First-principles data

Calculations on ScBiMn2O6 (R3) (+2.4% uniaxial strain along [0001]) with LDA yield a maximum local spin moment of 4.254 Bohr magnetons.

Measurements on H2NiO2 (beta, brucite type, P-3m1) at ambient pressure find an ordered moment of 2 μB (powder, for Ni, neutron diffraction). With r2SCAN+rVV10, we obtain for brucite-type H2NiO2 (at 2 GPa) a maximum local spin moment of 1.683 Bohr magnetons.

With PBE, we obtain for Cs2MnFeS4 (Imm2) (-1% isotropic strain within the (001) plane) (remark: not the ground state) a maximum local spin moment of 2.262 Bohr magnetons, a total energy per atom referenced to zero strain of 0.774 meV atom⁻¹ and a ⟨σ∥⟩ (tension positive) of -0.345 GPa.

Calculations on Na2NiV3O10 (Pm) with PBE+U yield a maximum local spin moment of 1.810 Bohr magnetons.

Calculations on TiLuSc2O6 (R32) with PBE yield a maximum local spin moment of 0.785 Bohr magnetons.

Calculations on CoPt2Ni (R-3m) with PBEsol yield a maximum local spin moment of 1.878 Bohr magnetons, a Drude plasma energy ħω_p averaged over directions of 6.594 eV, a Drude plasma frequency for light polarized in the basal plane of 7.331 eV, a Drude plasma energy ħω_p along the c axis of 4.791 eV, a directionally averaged resistivity–mean free path product of 5.897 10⁻¹⁶ Ω m² and a ρ0λ within the basal plane of 4.797 10⁻¹⁶ Ω m².

With LDA, we obtain for NiMnV2O7 (C2) a maximum local spin moment of 3.966 Bohr magnetons.

Calculations on Mn5Sb3O14 (P31m) with r2SCAN yield a maximum local spin moment of 3.780 Bohr magnetons.

Calculations on NaCrMn3O8 (P-1) with r2SCAN yield a maximum local spin moment of 2.856 Bohr magnetons.

With PBE+U, we obtain for Ba2NiSbO6 (Fm-3m) a maximum local spin moment of 1.800 Bohr magnetons.

Measurements on CaMn2Sb2 (P-3m1) find an ordered moment of 3.38 μB (for Mn, by neutron diffraction, on a powder, where another study found 2.8 μB). With r2SCAN, we obtain for CaMn2Sb2 (P-3m1) (at 6 GPa) a maximum local spin moment of 4.091 Bohr magnetons.

Calculations on HgV3O7 (R-3) with PBE+U yield a maximum local spin moment of 1.000 Bohr magnetons.

With r2SCAN, we obtain for BiNi6PO12 (F-43m) a maximum local spin moment of 1.480 Bohr magnetons.

In experiments on unstrained RbFeCl3 (P63/mmc), the ordered moment is 2 μB (for Fe, 1.6 K, neutron powder diffraction). Calculations on RbFeCl3 (P6_3/mmc) (+1% isotropic strain within the (0001) plane) with HSEsol yield a maximum local spin moment of 3.637 Bohr magnetons.

With r2SCAN, we obtain for MgCu2O4 (Fd-3m) a maximum local spin moment of 0.946 Bohr magnetons.

Calculations on NaAg4CrO4 (Pmmn) with r2SCAN yield a maximum local spin moment of 2.690 Bohr magnetons.

Calculations on Fe2Pb2O7 (Ima2) with PBE+U yield a maximum local spin moment of 4.250 Bohr magnetons.

With r2SCAN, we obtain for Na2Mn3O7 (P-1) a maximum local spin moment of 2.920 Bohr magnetons.

With WC, we obtain for MnFe2Al (R-3m) (+2% isotropic strain within the (11-20) plane) a maximum local spin moment of 2.059 Bohr magnetons.

Calculations on Pb3SnRu2O9 (P4/mmm) (+1.5% biaxial strain parallel to (110), zero out-of-plane strain) with PBEsol yield a maximum local spin moment of 1.299 Bohr magnetons and a ⟨σ∥⟩ (tension positive) of 5.533 GPa.

Calculations on PbCrO2 (P4/mmm) with PBEsol+U yield a maximum local spin moment of 3.562 Bohr magnetons.

Calculations on SrLaMn4O7 (P2_1) with r2SCAN yield a maximum local spin moment of 4.340 Bohr magnetons.

With PBEsol, we obtain for Na3MnCPO7 (P2_1/m) (-2% uniaxial deformation along [001]) a maximum local spin moment of 4.474 Bohr magnetons, a total energy per atom referenced to zero strain of 1.636 meV atom⁻¹ and a uniaxial stress (tension positive) of -2.059 GPa.

With PBE+U, we obtain for MnCrNiO4 (Cmcm) a maximum local spin moment of 4.580 Bohr magnetons.

In the lab, unstrained CsMnI3 (P63/mmc) shows an ordered moment of 3.7 μB (powder, for Mn, neutron diffraction). Calculations on CsMnI3 (P6_3/mmc) (-2.4% isotropic strain within the (0001) plane) with r2SCAN yield a maximum local spin moment of 4.452 Bohr magnetons, a total energy per atom referenced to zero strain of 5.253 meV atom⁻¹ and a ⟨σ∥⟩ (tension positive) of -0.894 GPa.

With r2SCAN, we obtain for RbV2O5 (Pmmn) a maximum local spin moment of 0.395 Bohr magnetons.

With PBE, we obtain for Y3Co6NiC2 (P6_3/mmc) a maximum local spin moment of 0.000 Bohr magnetons.

In the lab, unstrained FeAs (MnP type, Pnma) shows an ordered moment of 0.5 μB (for Fe, double helix magnetic order). Calculations on MnP-type FeAs (-1.2% isotropic strain within the (010) plane) with r2SCAN yield a maximum local spin moment of 1.843 Bohr magnetons.

With LDA, we obtain for PbMnSe2 (I4_1/amd) a maximum local spin moment of 4.081 Bohr magnetons.

With r2SCAN, we obtain for Rb4Mn3ZnF12 (Im-3m) a maximum local spin moment of 4.620 Bohr magnetons.

Experimentally, CoSO4 (CrVO4 type, Cmcm) at ambient pressure has an ordered moment of 3.3 μB (for Co). With r2SCAN, we obtain for CoSO4 (Cmcm) (at 3 GPa) a maximum local spin moment of 2.569 Bohr magnetons.

In experiments on MnAlF5 (phase not stated), the ordered moment is 4.05 μB (for Mn, 1.2 K). With mBJ, we obtain for MnAlF5 (Cmcm) (ferromagnetic configuration) a maximum local spin moment of 4.697 Bohr magnetons.